Simulation summary

Within MACE-MPA-0 (machine-learned potential), ordered Hf₀.₅Ti₀.₅Ag₅ (I4/mmm) (+0.5% [001] uniaxial strain) is found to have a volume of 18.2 Å3/atom. Al₅As₂NSb₂ (Cm) (at a pressure of 0.5 GPa) was studied in MS-B86bl, where its volume equals 23.3 Å3/atom. EuRu2SiP (I4mm) was studied in PET-OMat-S (machine-learned potential), where its volume equals 17.1 Å3/atom. AsLu₄Te₃ (Cmmm) was studied in PET-OMAD-S (machine-learned potential), where its volume equals 26.1 Å3/atom. Within r²SCAN, Al₂MoNbTi (P1̄) (+2% [001] uniaxial strain) is found to have a volume of 16.2 Å3/atom. B2 PtTi (Pm3̄m) (at a pressure of 16 GPa) was studied in MS2, where its volume equals 14.6 Å3/atom. Measurements on PtTi (Pm-3m) at ambient pressure find a volume of 16.26 Å³/atom (diffraction). Within MS0, HfCuSi2 (P4/nmm) is found to have a volume of 14.9 Å3/atom. HfN₃V₂ (P2₁/m) was studied in HSE, where its volume equals 9.7 Å3/atom.